NiV3S6 in C2/m, #12
functional: r²SCAN
magnetic moment: 0.30 μB per atom

U2TiO6 in Ccce, #68
functional: r²SCAN
formation energy: -3.53 eV per atom

RbScInSe3 in C2/m, #12
functional: r2SCAN+rVV10
volumetric mass density: 4.40 g/cm³
E_coh: 4.08 eV per atom

LiNbO3-type MnTiO3
functional: GGA-PBE
max. atomic moment: 3.88 Bohr magnetons
magnetic polarization J: 0.00 T
ferromagnetic stabilization energy relative to the lowest competing magnetic order: -83 meV per magnetic atom
experimental value: ordered moment = 3.9 μB (for Mn, at 2 K, by neutron diffraction)

Tl2InGaTe4 in I-42m, #121
functional: r2SCAN+rVV10
average volume per atom: 31.8 Å3/atom

BaSrSF2 in P3m1, #156
functional: HSE
magnetic moment: 0.00 μB per atom

ArTlTaCl6 in F-43m, #216
functional: HSE
computed smallest valence-to-conduction band separation at the same k-point: 3.83 eV

NpRu2Ge2 in I4/mmm, #139
functional: r²SCAN
average volume per atom: 17.9 Å3/atom